strontium hafnium zirconium oxide Sr$_{2}$HfZrO$_{6}$ [I4/m, No. 87] by DFT (LDA) => density 6.778 g/cm³, mean distance to the nearest neighbour 2.155 Å, lattice constant a 5.672 Å, lattice constant c 8.240 Å, mean distance from the Zr site to its 6 nearest neighbours 2.072 Å
strontium hafnium titanium oxide Sr$_{2}$HfTiO$_{6}$ [I4/m, No. 87], uniaxial [110] strain of +2% by DFT (PBE) => energy relative to the unstrained cell 3.664 meV/atom, uniaxial stress, positive in tension 4.602 GPa
GaIn$_{3}$PSb$_{3}$ [Amm2, No. 38], using the In$_{3}$GaAsSb$_{3}$ cell parameters by DFT (r2SCAN) => mean distance to the nearest neighbour 2.639 Å, mean distance from the P site to its 4 nearest neighbours 2.629 Å
calcium aluminum titanium oxide CaAl$_{2}$TiO$_{6}$ [P4/mmm, No. 123] by DFT (PBEsol) => mean electron effective mass 0.86 m_e
indium aluminum antimonide InAl$_{2}$Sb$_{3}$ [P3m1, No. 156], pressure: 4.5 GPa by DFT (r2SCAN) => lowest optical phonon at the zone centre (negative if imaginary) 32.40 cm⁻¹
aluminum telluride Al$_{2}$Te$_{3}$ [P6$_{1}$, No. 169] by DFT (PBE) => density 4.404 g/cm³, mean distance to the nearest neighbour 2.636 Å, lattice constant a 7.501 Å, lattice constant c 20.28 Å, mean distance from the Te site to its 3 nearest neighbours 2.731 Å; vs experimental value: Al2Te3 (hexagonal, P63mc): density = 4.5 g/cm³
zinc-blende HgS by r²SCAN+D3(BJ) => volume 26 Å³/atom; vs experimental value: volume = 25.05 Å³/atom (diffraction)
As$_{2}$S$_{3}$, isolated sheet by DFT (PBEsol) => mean distance to the nearest neighbour 2.371 Å, height between the outermost atoms 5.464 Å, lattice constant a 3.556 Å, lattice constant b 8.999 Å, mean distance from the S site to its first shell of neighbours 2.442 Å
niobium ruthenium boride NbRuB [P$\bar{6}$2m, No. 189], uniaxial [11$\bar{2}$0] strain of +1.5% by DFT (PBE) => density of states within about 0.2 eV of the Fermi level 0.657 states/eV per atom, uniaxial stress, positive in tension 4.794 GPa
AlBNAs [R3m] by DFT (LDA) => lowest optical phonon at the zone centre (negative if imaginary) 156.1 cm⁻¹
Pt by SevenNet-l3i5 (machine-learned potential) => shear modulus (Hill average) 56.76 GPa, Young's modulus (Hill average) 158.2 GPa, elastic constant C11 295.2 GPa, elastic constant C12 224.1 GPa, elastic constant C44 77.66 GPa; vs experimental value: shear modulus = 60.9 GPa (fcc, 298 K, annealed), Young's modulus = 172 GPa (293 K), C11 = 346.7 GPa (fcc, 298 K), C12 = 250.7 GPa (cubic, single crystal), C44 = 76 GPa (fcc)
hafnium titanium oxide HfTiO$_{4}$ [C2/m, No. 12], +1.6% biaxial strain parallel to (001), zero out-of-plane strain by PET-OMAD-S (machine-learned potential) => energy relative to the unstrained cell 8.090 meV/atom, mean in-plane stress, positive in tension 6.275 GPa
magnesium titanium oxide MgTiO$_{3}$ [C2/m, No. 12], +3% biaxial strain parallel to (001), zero out-of-plane strain by DFT (r2SCAN) => calculated band gap 3.2 eV; vs experimental value: unstrained MgTiO3 (geikielite, R-3): band gap = 3.7 eV
K2NiF4-type O$_{4}$SnSr$_{2}$ [I4/mmm, No. 139], ε$_{biax}$ = +1.5% in the (001) plane by HSE06@PBE => calculated smallest direct gap 4.385 eV; vs experimental value: unstrained O4SnSr2 (Cmce): optical gap = 4.6 eV (roughly, at an unstated temperature, by optical absorption)
Ag2MnSiO4 [P-3m1], +3% biaxial strain in the (0001) plane by PBE+D3(BJ) (remark: doubtful) => energy relative to the unstrained cell 23.96 meV/atom
BiS$_{3}$Sb, isolated sheet by HSE03 => calculated band gap 1.2 eV
Cu2CoPtAl4 [Cmmm] by DFT (PBEsol) => density of states within about 0.2 eV of the Fermi level 0.368 states/eV per atom, spin polarisation near the Fermi level -18.51 %, largest spin moment on one atom 0.513 μB
bismuth oxide Bi$_{2}$O$_{3}$ [P$\bar{4}$b2, No. 117] by MS2 (remark: doubtful: it includes the strain energy of another functional's geometry) => energy relative to the P21/c structure 264.2 meV/atom
tin selenide SnSe [P6$_{3}$/mmc, No. 194] by DFT (LDA) => bulk modulus 56 GPa; vs experimental value: SnSe (alpha-SnSe, GeS type, orthorhombic Pnma): bulk modulus = 31.1 GPa (synchrotron powder XRD in DAC)
scandium bismuth aluminum oxide ScBiAl$_{2}$O$_{6}$ [R3, No. 146], uniaxial [0001] strain of +1.6% by DFT (LDA) => mean electron effective mass 0.67 m_e
tungsten rhenium sulfide WReS$_{4}$ [P$\bar{6}$m2, No. 187] by PBE+D3(BJ) => density of states within about 0.2 eV of the Fermi level 0.578 states/eV per atom
GeZrO3 [I4/m] by DFT (LDA) => hole mass (harmonic mean over directions) 1.585 m_e
cesium cadmium lead bromide Cs$_{4}$CdPb$_{3}$Br$_{12}$ [Im$\bar{3}$m, No. 229], ε$_{biax}$ = +2.4% in the (001) plane by DFT (PBEsol) => volume 40 Å³/atom
manganese platinum nickel antimonide Mn$_{3}$PtNi$_{2}$Sb$_{3}$ [P3m1, No. 156], ε$_{biax}$ = -1% in the (0001) plane by DFT (PBEsol) => strain normal to the (0001) plane 1.010 %